{"formula": "LiV2N3", "sg": "C2/m", "xc": "r2SCAN", "formation energy from the elements [eV/atom]": -1.1}
{"formula": "Sc₄Hf₃O₁₂", "sg": "P1̄", "xc": "r2SCAN", "density [g cm⁻³]": 6.83, "decomposition energy (negative if stable) [meV/atom]": 15, "crystal binding energy relative to isolated atoms [eV/atom]": 7.46}
{"formula": "elpasolite Cs₂KScCl₆", "xc": "HSE06", "theoretical bandgap [eV]": 5.7}
{"formula": "rock-salt scandium monoantimonide", "sg": "Fm3̄m", "experimental value": "formation enthalpy -224 kJ/mol (298 K, direct synthesis calorimetry)", "xc": "r2SCAN", "formation energy from the elements [eV/atom]": -1.1}
{"formula": "Rb2In2As2O", "sg": "C2/m", "case": "(001) surface", "xc": "r2SCAN+rVV10", "surface energy σ [J/m^2]": 0.3}
{"formula": "NiAs-type baria", "sg": "P6₃/mmc", "xc": "r2SCAN", "net magnetization [μB/atom]": 0.0}
{"formula": "BeCdGe₂As₄", "sg": "I4̄", "xc": "DD-RSH-CAM with spin-orbit coupling", "theoretical E_g^dir − E_g (DD-RSH-CAM) [eV]": 0.15}
{"formula": "CaPd₃Si₂ (201) surface", "sg": "C2/m", "xc": "r2SCAN", "WF [eV]": 3.0}
{"formula": "Mg₂RuO₄", "sg": "P4₁22", "xc": "r2SCAN", "Debye velocity v_D [km s⁻¹]": 4.22, "longitudinal sound velocity along the fastest direction [km s⁻¹]": 7.71, "minimum sound velocity over all directions [km s⁻¹]": 3.16, "longitudinal acoustic impedance of the polycrystalline aggregate [MRayl]": 34.4, "minimum lattice thermal conductivity at room temperature (Cahill model) [W/m·K]": 1.33}
{"formula": "Ag3TaS4", "sg": "P-43m", "xc": "r2SCAN+rVV10", "density [g cm⁻³]": 4.83, "decomposition energy (negative if stable) [meV/atom]": 34, "crystal binding energy relative to isolated atoms [eV/atom]": 4.28}
{"formula": "Rb₂VF₆", "sg": "I4/mmm", "xc": "r2SCAN", "modulus of rigidity [GPa]": 8, "tensile modulus [GPa]": 22}
{"formula": "CrB-type tantalum monoboride (041) surface", "xc": "PBEsol", "surface energy σ [J/m^2]": 3.9}
{"formula": "Sb₂TeS₂ (100) surface", "sg": "C2/m", "xc": "r2SCAN+rVV10", "surface energy σ [J/m^2]": 0.2}
{"formula": "Al₄GeO₈", "sg": "C2/m", "xc": "HSE06", "theoretical minimum direct band gap [eV]": 5.99}
{"formula": "Li₂CdO₂", "sg": "P3̄m1", "xc": "r2SCAN", "r2SCAN electronic dielectric constant": 3.79}
{"formula": "Nb2CrB2", "sg": "P4/mbm", "xc": "r2SCAN", "density [g cm⁻³]": 7.54, "decomposition energy (negative if stable) [meV/atom]": 22, "crystal binding energy relative to isolated atoms [eV/atom]": 6.38, "N(E_F) [per eV per atom]": 0.27}
{"formula": "Si2ON2", "sg": "Cmc21", "experimental value": "density 2.84 g/cm³ (sinoite)", "xc": "r2SCAN", "density [g cm⁻³]": 2.80, "decomposition energy (negative if stable) [meV/atom]": -26, "crystal binding energy relative to isolated atoms [eV/atom]": 6.18}
{"formula": "AcVO₄", "sg": "P2₁/c", "xc": "r2SCAN+U", "bulk modulus K [GPa]": 98}
{"formula": "Ag₂CdGeTe₄ (110) surface", "sg": "I4̄", "xc": "r2SCAN+rVV10", "surface energy σ [J/m^2]": 0.5}
{"formula": "Cu₂MoO₅", "sg": "C2/m", "xc": "r2SCAN+U+rVV10", "remark": "the magnetic order is undecided", "net magnetization [μB/atom]": 0.1}
{"formula": "Be₂SiC₂", "sg": "P4̄m2", "xc": "diffusion Monte Carlo on cohesion (with LDA's fixed nodes, against r2SCAN)", "ΔE_coh (DMC − DFT) [eV/atom]": -0.19}
{"formula": "ZrNb₇ (112̄3) surface", "sg": "R3̄m", "xc": "r2SCAN", "surface energy σ [J/m^2]": 2.1}
{"formula": "CaAlSiH", "sg": "P3m1", "xc": "G₀W₀@r2SCAN", "theoretical E_g,dir − E_g (G0W0, no excitonic effects) [eV]": 0.66}
{"formula": "BiSbTe", "sg": "Pnma", "xc": "HSEsol", "theoretical bandgap [eV]": 0.0}
{"formula": "Ba₃SrSb₂O₉", "sg": "P1̄", "xc": "r2SCAN", "formation energy from the elements [eV/atom]": -2.5}
{"formula": "spinel zinc iron oxide", "sg": "Fd3̄m", "experimental value": "density 5.33 g/cm³ (293 K)", "xc": "r2SCAN+U", "density [g cm⁻³]": 5.31, "decomposition energy (negative if stable) [meV/atom]": 0}
{"formula": "IrSbSe₄", "sg": "Pnma", "xc": "vdW-DF-cx", "volume [Å^3/atom]": 23}
{"formula": "Ba₂BiNbO₆", "sg": "R3̄", "xc": "r2SCAN+rVV10", "net magnetization [μB/atom]": 0.0}
{"formula": "CaIn₂Cl₄", "sg": "Pbam", "xc": "GW (G₀W₀@r2SCAN)", "theoretical bandgap [eV]": 4.2}
{"formula": "CuAsS", "sg": "Pbcn", "xc": "r2SCAN", "bulk modulus K [GPa]": 76}
{"formula": "Ba2Pb2CuFeO6", "sg": "Pnc2", "xc": "r2SCAN+U", "net magnetization [μB/atom]": 0.0}
{"formula": "InSb₃Se₆", "sg": "P2₁/m", "xc": "r2SCAN+rVV10", "density [g cm⁻³]": 5.75, "decomposition energy (negative if stable) [meV/atom]": 12, "crystal binding energy relative to isolated atoms [eV/atom]": 3.10}